Task: estimate the DFT-LDA result for InGa3BSb5 [R3m] (remark: doubtful: it includes the strain energy of another functional's geometry).
Answer: E_form 0.12 eV/atom

Q: What does r2SCAN-L give for Hf₄Ir₄BiSb₃ [P4̄3m, No. 215]?
A: The E_form is -0.87 eV/atom.

Task: estimate the HSE06+D3(BJ) result for CaCd₃F₄Cl₄ [Pm, No. 6].
Answer: E_form -2.21 eV/atom

Q: What does optPBE-vdW give for Pb₂Si₃ [C2/m, No. 12] (remark: doubtful: it includes the strain energy of another functional's geometry)?
A: The E_form is 0.36 eV/atom.

Q: What does r2SCAN meta-GGA give for Ba₅SrZrO₈ [Immm, No. 71]?
A: The E_form is -3.01 eV/atom.

Q: What does PBEsol+D3(BJ) give for RbLiSO₄ [F4̄3m, No. 216]?
A: The E_form is -2.00 eV/atom.

Task: estimate the HSE06 hybrid DFT result for NbCuAl [P4/nmm, No. 129] (remark: doubtful: it includes the strain energy of another functional's geometry).
Answer: E_form -0.12 eV/atom

Q: What does SCAN+rVV10 give for ZrW₂C [P6₃/mmc, No. 194] (remark: doubtful: it includes the strain energy of another functional's geometry)?
A: The E_form is 0.12 eV/atom.

Task: estimate the GGA-PBEsol result for RbBiIn2Cl6 [R3].
Answer: E_form -1.14 eV/atom

Task: estimate the MACE-MPA-0 (machine-learned potential) result for CaNiPt₂Al₂ [Cmmm, No. 65].
Answer: E_form -0.89 eV/atom

Task: estimate the SCAN result for Ti₆PdPt [Pm3̄, No. 200] (remark: doubtful: it includes the strain energy of another functional's geometry).
Answer: E_form -0.65 eV/atom

Q: What does SCAN give for MgRhNi₂C [P4/mmm, No. 123] (remark: doubtful: it includes the strain energy of another functional's geometry)?
A: The E_form is -0.18 eV/atom.

Task: estimate the GGA-PBEsol result for Sc₂ZrGa [P4/mmm, No. 123].
Answer: E_form -0.35 eV/atom

Task: estimate the SCAN result for half-Heusler ScPtBi.
Answer: E_form -1.17 eV/atom

Task: estimate the r2SCAN meta-GGA result for PtPdIn [C2/m, No. 12].
Answer: E_form -0.53 eV/atom

Task: estimate the HSE06 hybrid DFT result for In₂AlGaSe₄ [Cm, No. 8].
Answer: E_form -0.67 eV/atom

Q: What does r2SCAN meta-GGA give for Ni₂CuAl [P4/mmm, No. 123]?
A: The E_form is -0.39 eV/atom.
Experiment gives Ni2CuAl (alloy, Pm-3m) a formation enthalpy of -155.6 kJ/mol (high-temperature direct reaction calorimetry).

Q: What does r2SCAN meta-GGA give for In4Ga3N2As5 [R3m]?
A: The E_form is -0.02 eV/atom.

Task: estimate the r2SCAN meta-GGA result for PdSb₂ [Pnnm, No. 58].
Answer: E_form -0.35 eV/atom

Task: estimate the r2SCAN+D3(BJ)-ATM result for Fr₂Na₃Br₂Cl₃ [Cm, No. 8] (remark: doubtful: it includes the strain energy of another functional's geometry).
Answer: E_form -2.08 eV/atom

Task: estimate the WC result for SrAuPdSi₂ [I4̄m2, No. 119].
Answer: E_form -0.66 eV/atom

Q: What does r2SCAN+rVV10 give for Ba₂Au₄AlGaGe₂ [C222, No. 21]?
A: The E_form is -0.56 eV/atom.

Task: estimate the r2SCAN meta-GGA result for MgMn₂O₃ [Immm, No. 71] (remark: not the ground state).
Answer: E_form -2.20 eV/atom

Q: What does r2SCAN+rVV10 give for Ta₂Pd [I4/mcm, No. 140]?
A: The E_form is -0.09 eV/atom.